Computed values

MgMnAu2(110) [P4/mmm], thickness t = 9.1 Å by DFT-HSE06 -> calculated band gap 0.00 eV
AlSiP3(001) [Pnma], thickness t = 12.1 Å by DFT-HSE06 -> calculated band gap 1.05 eV
WTaMoRu5 [Cm] by DFT-PBEsol -> calculated band gap 0.00 eV
BaFeTeO6(11-20) [P312], thickness t = 10.2 Å by r²SCAN+rVV10 -> calculated band gap 0.91 eV
Zr5TiZn4(110) [P4/mmm], thickness t = 9.2 Å by DFT-HSE06 -> calculated band gap 0.00 eV
Hf4GaAsN2(11-20) [P-6m2], thickness t = 8.2 Å by r²SCAN+SOC -> calculated band gap 0.00 eV
PbSnSe2 [P4/nmm], (101) surface, 8.0 Å film by DFT-HSE06 -> calculated band gap 1.30 eV
AgIn4(001) [I4/m], thickness t = 9.8 Å by HISS -> calculated band gap 0.00 eV
ScPtNiGa [P-6m2] by DFT-PBEsol -> calculated band gap 0.00 eV
K2CdO2(010) [Pbcn], thickness t = 9.2 Å by HISS -> calculated band gap 2.70 eV
LaZnSi [I41md] by AM05 -> calculated band gap 0.00 eV
CaAuAl [P4/nmm] by HSEsol -> calculated band gap 0.00 eV
rubidium ozonide(001) [P21/c], thickness t = 7.4 Å by DFT-HSE06 -> calculated band gap 1.35 eV
PbSn5Te6(010) [C2/m], thickness t = 6.7 Å by DFT (LDA) -> calculated band gap 0.00 eV
VMoO5 [Cm], (010) surface, 9.3 Å film by DFT-r2SCAN -> calculated band gap 0.00 eV [observed: bulk VMoO5 (P4/n): band gap = 1.6 eV (photoacoustic spectroscopy)]
zinc-blende beryllium polonide(110), thickness t = 8.2 Å by TASK -> calculated band gap 2.67 eV
Hf8Ni4AsP3 [Cm] by HISS -> calculated band gap 0.00 eV
ThOPo [P4/nmm], freestanding sheet, 1 monolayer by HSE06+D3(BJ) -> calculated band gap 1.43 eV
KNaZnSe2(001) [C2/c], thickness t = 8.1 Å by DFT-HSE06 -> calculated band gap 2.81 eV
MgPb2Sn2Se5 [Imm2] by HSEsol -> calculated band gap 0.36 eV
Hg2Zn3Te5(11-20) [R3m], thickness t = 8.8 Å by DFT-r2SCAN -> calculated band gap 1.53 eV
Sn4Ge4TeSSe6 [Pm] by SCAN0 -> calculated band gap 1.03 eV
TiSnS4(001) [P21/c], thickness t = 12.2 Å by DFT (LDA) (remark: doubtful: the gap is so narrow that the bands may be crossed or inverted) -> calculated band gap 0.13 eV
Mg2SeTe [P4/mmm], (110) surface, 14.3 Å film by DFT-PBEsol -> calculated band gap 1.03 eV
SrCo2Ga5(100) [Immm], thickness t = 7.9 Å by HSE12 -> calculated band gap 0.00 eV
CdZnS2 [Pmc21] by DFT-HSE06 -> calculated band gap 2.60 eV
LaFeSi2(11-20) [R-3m], thickness t = 5.9 Å by v2-sregTM (remark: doubtful) -> calculated band gap 0.00 eV
AcLaS4, (010)-oriented film, ca. 8 Å thick, in the ordered crystal's own setting, outermost Ac sites occupied by Lu by HISS -> calculated band gap 2.60 eV
YPt2GaGe(100) [P4/nmm], thickness t = 6.2 Å by HISS -> calculated band gap 0.00 eV
Pb2STe [R3m] by MS0 -> calculated band gap 1.14 eV
Sc2RhGa3(10-10) [P63/mmc], thickness t = 9.1 Å by HSE12s -> calculated band gap 0.00 eV
NbMnIrAl [F-43m] by DFT-HSE06 (remark: doubtful) -> calculated band gap 0.64 eV